* NbSe<sub>2</sub>Cl<sub>2</sub>, 2D sheet, uniaxial strain ε<sub>yy</sub> = -2%, y in-plane and ⊥ shortest lattice vector: HSE06 lattice constant a 6.437 Å, lattice constant b 11.16 Å, mean distance to the nearest neighbour 2.463 Å, height between the outermost atoms 4.349 Å, shortest distance from Nb to its first shell of neighbours 2.593 Å, longest distance from Nb to its first shell of neighbours 2.896 Å
* BaCuGe2 (R-3m): TM density of states within about 0.2 eV of the Fermi level 0.350 states/eV per atom, mean Fermi velocity 6.384 10⁵ m/s
* Ba<sub>2</sub>ScTaO<sub>6</sub> (P4/mmm), -1.5% strain along [001], no Poisson relaxation: PET-OMat-S (machine-learned potential) energy relative to the unstrained cell 2.374 meV/atom, uniaxial stress, positive in tension -3.633 GPa
* C15 CaNi<sub>2</sub> (Fd-3m): MACE-MPA-0 (machine-learned potential) bulk modulus 80 GPa
* HfZrTaSe6 (R3): optB88-vdW density of states within about 0.2 eV of the Fermi level 0.464 states/eV per atom
* NpAsTe (P4/nmm), +2% uniaxial deformation along [001]: BEEF-vdW density of states within about 0.2 eV of the Fermi level 1.773 states/eV per atom, spin polarisation near the Fermi level 89.71 %, largest spin moment on one atom 3.731 μB, energy relative to the unstrained cell 1.776 meV/atom, uniaxial stress, positive in tension 1.054 GPa
* TiPd<sub>6</sub>Ge<sub>6</sub> (P6/mmm): HSE06 theoretical band gap 0.00 eV
* A15 V<sub>3</sub>Pd: r²SCAN+SOC volume 13.7 Å³ per atom; vs experimental value: volume = 14.07 Å³/atom (diffraction)
* BaCaZnSe<sub>3</sub> (Cm): r²SCAN density 4.633 g/cm³, mean distance to the nearest neighbour 2.689 Å, lattice constant a 8.440 Å, lattice constant b 23.83 Å, lattice constant c 7.158 Å, β of the conventional cell 107.2 °
* BaLuCuFeO<sub>5</sub> (P4mm), +1.5% uniaxial deformation along [110]: MS-PBEl (remark: not the ground state) density of states within about 0.2 eV of the Fermi level 0.127 states/eV per atom, spin polarisation near the Fermi level 15.23 %, largest spin moment on one atom 3.956 μB
* K<sub>2</sub>LiAs (Cmcm): PBEsol electron effective mass 0.15 electron masses
* ScPd6Sn2 (P-62m): r²SCAN-L formation energy -0.57 eV per atom